| Crystal | Symmetry | Case | Functional | Remark | Cell volume per atom [Å^3/atom] | expt. |
|---|---|---|---|---|---|---|
| Mn3TeO6 | R-3 | -2.25% biaxial strain in the (11-20) plane | r2SCAN | not the ground state | 11.8 | unstrained Mn3TeO6 (R-3): volume = 12.11 Å³/atom (293 K, diffraction) |
| ordered MoSe1.25S0.75 | Cm, #8 | - | PET-MAD-S 1.6+D3(BJ) (machine-learned potential) | - | 19.7 | - |
| rutile (TiO2) | - | - | PW91 | - | 10.6 | volume = 10.38 Å³/atom (diffraction) |
| Ag1 Cr1 S2 | R3m, #160 | opposite spins on successive (0001) layers | PBEsol | - | 17.4 | Ag1 Cr1 S2 (R3m): volume = 17.93 Å³/atom (4 K, diffraction) |
| ordered In0.75Al0.25As | R3m, #160 | -1.6% equibiaxial strain in (0001) | PET-MAD-S 1.6 (machine-learned potential) | - | 26.4 | - |
| Fe7 Ni1 | P-6m2, #187 | uniaxial strain ε = -3% along [0001] | PET-OMat-S (machine-learned potential) | - | 10.2 | - |
| La2Ag3Au3Al4 | Amm2 | - | vdW-DF-C09 | - | 19.8 | - |
| Al1 Ir1 Ru1 Ti1 | P4mm, #99 | at 9 GPa | LDA | - | 13.0 | - |
| Mo5 Ta3 | Pmmm, #47 | -1.5% equibiaxial strain in (010) | EAM (force field) | - | 16.1 | - |
| ordered W0.75Mo0.25Si2 | P2/m, #10 | - | PET-OMAD-S (machine-learned potential) | - | 13.3 | - |
| InAuO | P4/mmm | - | RPBE | - | 19.0 | - |
| Al4 As2 P1 Sb1 | Pmm2, #25 | - | PET-OMAD-S (machine-learned potential) | - | 23.6 | - |
| O6 Si2 Ti1 | C2/c, #15 | - | PET-OMAD-S (machine-learned potential) | - | 11.7 | - |
| Hg5 Te6 Zn1 | P31m, #157 | - | PET-OMAD-S (machine-learned potential) | - | 33.4 | - |
| Cd1 Mg1 S1 Se1 | Pmm2, #25 | uniaxial strain ε = -1% along [010] | CHGNet 0.3.0 (machine-learned potential) | - | 26.6 | - |
| Li1 Mn1 | Pm-3m, #221 | - | r2SCAN | not the ground state | 16.3 | - |
| Co1 Fe1 Ni1 Pt1 | Pmmm, #47 | - | PBE | - | 12.4 | - |
| Ag1 In1 S2 | Fdd2, #43 | - | SevenNet-l3i5 (machine-learned potential) | - | 25.3 | Ag1 In1 S2 (R-3m): volume = 19.76 Å³/atom (diffraction) |
| Hf4ZrN5 | R-3m | at 6 GPa | PBEsol | - | 11.2 | - |
| Ba1 O9 Sn3 Sr2 | P4/mmm, #123 | -3% equibiaxial strain in (001) | MACE-MPA-0 (machine-learned potential) | - | 13.5 | - |
| t-ZrO2 | - | -0.75% equibiaxial strain in (110) | rigid-ion Morse (force field) | doubtful | 10.9 | unstrained ZrO2 (P42/nmc): volume = 11.13 Å³/atom (diffraction) |
| PbTe | Pm-3m | - | PBEsol | - | 30.0 | PbTe (Fm-3m): volume = 33.36 Å³/atom (120 K, diffraction) |
| In1 O4 Tl1 Zn1 | R3m, #160 | - | rVV10+U | - | 14.1 | - |
| ferroelectric NaNO2 | - | uniaxial strain ε = -1% along [010] | PET-OMAD-S (machine-learned potential) | - | 13.4 | unstrained NaNO2 (Imm2): volume = 13.92 Å³/atom (diffraction) |